{"formula": "AlN3Ti4 MAX phase", "case": "+1.5% uniaxial strain along [0001]", "xc": "DFT (PBEsol)", "volume [Å³ per atom]": 11, "lab value": "unstrained AlN3Ti4 (P63/mmc): volume 11.33 Å³/atom (diffraction)"}
{"formula": "cubic BST 50/50 (BaSrTi2O6)", "sg": "Fm-3m, No. 225", "xc": "rigid-ion Morse (force field)", "remark": "doubtful", "energy relative to the Amm2 order [meV/atom]": 5.663}
{"formula": "Sr2SnMnO6", "sg": "P-3m1", "xc": "DFT (PBEsol)", "remark": "not the ground state", "volume [Å³ per atom]": 14}
{"formula": "cubic PtSiZr", "sg": "F-43m, No. 216", "xc": "optB88-vdW", "lowest optical phonon at the zone centre (negative if imaginary) [cm⁻¹]": 204.1}
{"formula": "orthorhombic NiPdSi2", "sg": "Pmn21, No. 31", "case": "-4.5% uniaxial strain along [010]", "xc": "DFT (PBE)", "longest distance from Ni to its first shell of neighbours [Å]": 2.851, "mean transverse strain [%]": 1.591}
{"formula": "cubic vanadium(III) nitride (VN)", "sg": "Fm-3m, No. 225", "xc": "DFT (PBE)", "formation energy [eV per atom]": -1.1, "lab value": "formation enthalpy -217.1 kJ/mol (combustion calorimetry)"}
{"formula": "AgPtFeF6", "sg": "P-31c", "xc": "PBE+U", "lattice constant a [Å]": 5.678, "lattice constant c [Å]": 9.139}
{"formula": "cubic O4SiSn", "sg": "F-43m, No. 216", "xc": "DFT (PBE)", "formation energy [eV per atom]": -1.8}
{"formula": "monoclinic Ge3Si", "sg": "C2/m, No. 12", "case": "-2% biaxial strain in the (001) plane", "xc": "DFT (PBEsol)", "remark": "without LO-TO splitting", "highest zone-center phonon frequency [cm⁻¹]": 478}
{"formula": "PtHg2", "sg": "P4/mmm", "case": "-3% uniaxial strain along [110]", "xc": "DFT (r2SCAN)", "remark": "doubtful", "mean Fermi velocity [10⁵ m/s]": 9.489}
{"formula": "tetragonal CuRu", "sg": "P4/mmm, No. 123", "xc": "DFT (PBE)", "density of states within about 0.2 eV of the Fermi level [states/eV per atom]": 1.440, "mean Fermi velocity [10⁵ m/s]": 3.599}
{"formula": "orthorhombic HfN4Nb2Zr", "sg": "Pmm2, No. 25", "xc": "PW91", "density of states within about 0.2 eV of the Fermi level [states/eV per atom]": 0.439}
{"formula": "tetragonal Ag2BaO2", "sg": "I41/amd, No. 141", "case": "+0.5% biaxial strain in the (110) plane", "xc": "PW91", "remark": "doubtful: the differences between the cells may be largely numerical noise or rounding", "mean electron effective mass [electron masses]": 0.75}
{"formula": "hexagonal Ir11Ni", "sg": "P-6m2, No. 187", "case": "-1.2% uniaxial strain along [1-100]", "xc": "DFT (PBE)", "lattice constant a [Å]": 2.714, "lattice constant c [Å]": 26.55, "density [g/cm³]": 21.15, "mean distance to the nearest neighbour [Å]": 2.684, "shortest distance from Ir to its first shell of neighbours [Å]": 2.595, "longest distance from Ir to its first shell of neighbours [Å]": 2.748}
{"formula": "Hf3S4Se2", "case": "2D sheet, -0.75% biaxial strain in its plane", "xc": "GLLB-SC", "hole mass (harmonic mean over directions) [m_e]": 0.258}
{"formula": "Ca6VCo3O12", "sg": "C2", "xc": "PBE+U", "lattice constant a [Å]": 8.773, "lattice constant b [Å]": 9.122, "lattice constant c [Å]": 6.339, "β of the conventional cell [°]": 93.30}
{"formula": "tetragonal C7PbSi6", "sg": "I-4m2, No. 119", "xc": "PET-OMat-S (machine-learned potential)", "volume [Å³ per atom]": 11}
{"formula": "BaAlGe", "sg": "P-6m2", "case": "+0.75% biaxial strain in the (0001) plane", "xc": "PET-OMAD-S (machine-learned potential)", "volume [Å³ per atom]": 28}
{"formula": "ferberite (FeWO4)", "sg": "P2/c", "case": "spins ferromagnetic", "xc": "DFT (PBEsol)", "volume [Å³ per atom]": 11, "lab value": "FeWO4 (P2/c): volume 11.13 Å³/atom (diffraction)"}
{"formula": "orthorhombic GeO8SiSn2", "sg": "Cmmm, No. 65", "case": "+0.75% uniaxial strain along [010]", "xc": "DFT (PBEsol)", "lattice constant a [Å]": 6.367, "lattice constant b [Å]": 6.540, "lattice constant c [Å]": 6.009, "density [g/cm³]": 6.187, "mean distance to the nearest neighbour [Å]": 1.866, "shortest distance from Sn to its first shell of neighbours [Å]": 2.023}
{"formula": "orthorhombic N4Ti3Zr", "sg": "Cmmm, No. 65", "xc": "PET-OMat-S (machine-learned potential)", "formation energy [eV per atom]": -1.7}
{"formula": "hexagonal cesium manganese triiodide (CsMnI3)", "sg": "P63/mmc, No. 194", "case": "-3.6% biaxial strain in the (0001) plane", "xc": "DFT (PBE)", "largest spin moment on one atom [μB]": 4.213, "energy relative to the unstrained cell [meV/atom]": 9.829, "mean in-plane stress, positive in tension [GPa]": -1.100, "lab value": "unstrained CsMnI3 (P63/mmc): ordered moment 3.7 μB (powder, for Mn, neutron diffraction)"}
{"formula": "trigonal S2Se2SnW", "sg": "P3m1, No. 156", "xc": "optB88-vdW", "bulk modulus [GPa]": 40}
{"formula": "monoclinic Si6TaVZr", "sg": "P2, No. 3", "case": "+1.5% uniaxial strain along [010]", "xc": "DFT (r2SCAN)", "volume [Å³ per atom]": 15}
{"formula": "monoclinic In8S2Se3Te3", "sg": "Pm, No. 6", "case": "+2% biaxial strain in the (001) plane", "xc": "SevenNet-l3i5+D3(BJ) (machine-learned potential)", "volume [Å³ per atom]": 32}
{"formula": "antimony tritelluride (Sb2Te3)", "case": "2D sheet, +0.5% biaxial strain in its plane", "xc": "hybrid DFT (HSE06)", "calculated band gap [eV]": 1.0}
{"formula": "trigonal AlAs2Ga", "sg": "P3m1, No. 156", "case": "-1.5% biaxial strain in the (0001) plane", "xc": "HSE06@PBE", "calculated smallest direct gap [eV]": 1.691}
{"formula": "orthorhombic yttrium monoaluminate (YAlO3)", "sg": "Imma, No. 74", "case": "+2% biaxial strain in the (001) plane", "xc": "DFT (PBEsol)", "calculated band gap [eV]": 4.4}
{"formula": "trigonal C4Ge3Ti", "sg": "P3m1, No. 156", "xc": "GFN1-xTB (tight binding)", "volume [Å³ per atom]": 12}
{"formula": "wurtzite gallium mononitride", "case": "+3% biaxial strain in the (0001) plane", "xc": "GW (G0W0@PBE)", "calculated smallest direct gap [eV]": 2.623, "lab value": "unstrained GaN (2H, P63mc): band gap 3.39 eV (300 K)"}
{"formula": "rhombohedral CdMg2O5Zn2", "sg": "R3m, No. 160", "case": "+2% uniaxial strain along [11-20]", "xc": "SevenNet-0+D3(BJ) (machine-learned potential)", "volume [Å³ per atom]": 13}
{"formula": "tetragonal BaCaO6Ti2", "sg": "P4/mmm, No. 123", "case": "+0.5% biaxial strain in the (001) plane", "xc": "DFT (PBEsol)", "volume [Å³ per atom]": 12}